Simulation summary

SnSi3 [Pmmn], under uniaxial strain of -4.5% in the [010] direction, other dimensions fixed
functional: HSE06 hybrid DFT
calculated energy gap: 0.71 eV

YFrSe2 [R-3m], under uniaxial strain of +1.6% in the [11-20] direction, other dimensions fixed
functional: r2SCAN meta-GGA
strain energy per atom: 1.799 meV/atom
uniaxial stress (+ tensile, − compressive): 1.061 GPa

fluorite-type CrO2 [Fm-3m]
functional: HSE06 hybrid DFT
average volume per atom: 8.4 A^3/atom
experiment: CrO2 (P42/mnm): volume = 9.50 Å³/atom (diffraction)

GaCr [Cmcm]
functional: DFT (PBEsol)
net magnetization: 0.40 μB/atom

IrV2C [R3m], uniaxial strain ε = -0.5% along [11-20]
functional: HSE06 hybrid DFT
calculated energy gap: 0.00 eV

InHf4C2Se [P-6m2]
functional: r2SCAN meta-GGA
average volume per atom: 16.7 A^3/atom

Al3CoRu2Ti3 [P-62m]
functional: optB88-vdW
calculated energy gap: 0.00 eV

AlGaB2P4 [Amm2]
functional: HSE06 hybrid DFT
calculated smallest valence-to-conduction band gap at the same k-point: 1.425 eV